disodium hexatitanate (Na2Ti6O13) in C2/m
functional: DFT-r2SCAN
E_form: -3.1 eV atom⁻¹
measured: formation enthalpy = -6320 kJ/mol (powder, 298.15 K, hydrofluoric acid solution calorimetry)

Dy4GaS9Sb in Aea2, r2SCAN-optimized structure
functional: mBJ
remark: 4f levels left out
calculated band-gap energy: 3.0 eV
measured: band gap = 2.58 eV (orthorhombic)

CePt2 in Fd-3m
functional: B3LYP
volume: 21 Å³/atom

calcium magnesium silicide (CaMgSi) in Pnma
functional: HSE06+D3
lattice parameter a: 7.319 Å
lattice parameter b: 4.362 Å
length of lattice vector c: 8.095 Å
measured: a = 7.482, b = 4.432, c = 8.313 Å (on the paper's own axes)

orthorhombic SiSe2 in Ibam
functional: PBE+D3
E_form: -0.4 eV atom⁻¹
measured: formation enthalpy = -180 kJ/mol (298 K, thermochemical tables)

TaCl4 in C2/m
functional: DFT-PBEsol
calculated smallest direct gap: 1.19 eV

B2 TiRu in Pm-3m
functional: DFT-r2SCAN
volume: 14 Å³/atom
measured: volume = 14.42 Å³/atom (diffraction)

gadolinium scandium oxide (GdScO3) in Pnma
functional: rev-vdW-DF2
calculated band-gap energy: 3.3 eV

hexagonal titanium diboride
functional: B3LYP
volume: 9 Å³/atom
measured: volume = 8.59 Å³/atom (diffraction)

hexagonal lutetium manganite in P6_3cm
functional: optB86b-vdW
isotropic modulus of rigidity: 74.2 GPa
E (polycrystalline average): 194 GPa
polycrystalline Poisson's ratio ν: 0.308
elastic stiffness c11: 226 GPa
elastic stiffness c12: 118 GPa
elastic stiffness c13: 128 GPa

hexagonal yttrium monoaluminate in P6_3/mmc, r2SCAN-optimized structure
functional: HISS
calculated smallest direct gap: 6.73 eV

hcp rhenium in P6_3/mmc
functional: DFT-r2SCAN
lattice parameter a: 2.758 Å
length of lattice vector c: 4.462 Å
measured: a = 2.76, c = 4.458 Å (293 K)

bismuth copper selenium oxide (BiCuOSe) in P4/nmm, r2SCAN-optimized structure
functional: TASK
calculated smallest direct gap: 1.01 eV

Cu3Au-type CrPt3
functional: r²SCAN+D4
volume: 15 Å³/atom
measured: volume = 14.52 Å³/atom (diffraction)

NdAlO3 in R-3c
functional: HSE06+D3
remark: 4f levels left out
calculated band-gap energy: 5.8 eV

α-caesium chloride in Pm-3m
functional: HSE06+D3
bulk modulus: 20 GPa
measured: bulk modulus = 17.3 GPa (CsCl structure, 300 K)

CsNbB2O6 in Pmn21
functional: vdW-DF-cx
volume: 15 Å³/atom
measured: volume = 14.58 Å³/atom (diffraction)

β-gallia, r2SCAN-optimized structure
functional: QSGW with the vertex
calculated smallest direct gap: 5.79 eV
measured: smallest direct gap = 4.9 eV (β, ARPES)

dicalcium cuprate (Ca2CuO3) in Immm
functional: r²SCAN0, Reuss's bound, as under hydrostatic pressure
bulk modulus: 126 GPa

hexagonal close-packed zinc metal
functional: DFT (LDA)
sound velocity, longitudinal: 4.46 km/s
transverse speed of sound: 2.41 km/s
Debye temperature: 331 K
measured: longitudinal speed of sound = 4210 m/s (rolled), transverse speed of sound = 2.44 km/s (298 K), Debye temperature = 235 K (representative value)

hexagonal rhenium diboride
functional: DFT-PBE
elastic stiffness c33: 1020 GPa
elastic stiffness c44: 262 GPa
elastic stiffness c66: 240 GPa
measured: C33 = 1023 GPa (hexagonal ReB2 type, 295 K, resonant ultrasound spectroscopy), C44 = 269 GPa (hexagonal ReB2 type, 295 K, resonant ultrasound spectroscopy), C66 = 241 GPa (hexagonal ReB2 type, 295 K, resonant ultrasound spectroscopy)

chalcopyrite silver aluminum ditelluride
functional: vdW-DF2
calculated band-gap energy: 0.7 eV
measured: band gap = 2.27 eV

BaNd2CuO5 in P4/mbm
functional: r²SCAN+D4, with HSE06's ε∞
static k value: 20
measured: static permittivity = 22.1 (ceramic, microwave frequency)

Co3V in P6_3/mmc
functional: AM05
lattice parameter a: 4.909 Å
length of lattice vector c: 11.964 Å
measured: a = 5.032, c = 12.27 Å (diffraction)